Calculated properties

| Compound | Space group | System | experiment | Method | Result |
|---|---|---|---|---|---|
| Zr3CN2 | Immm | -2% uniaxial strain along [001] | - | DFT-PBEsol | largest N–ligand distance in the first coordination shell 2.295 Å; average lateral strain 0.465 % |
| MoCoAl₁₀ | R3̄, #148 | - | - | LAK | calculated band gap 0.00 eV |
| Ge₂Ti₂Te₅ | P3̄m1, #164 | ε_biax = -0.75% in the (112̄0) plane | - | rev-vdW-DF2 | mean atomic volume 25.6 Å^3/atom |
| rock-salt BaSe | Fm-3m | - | band gap 3.58 eV | GW (G0W0@PBE) | calculated band gap 3.07 eV |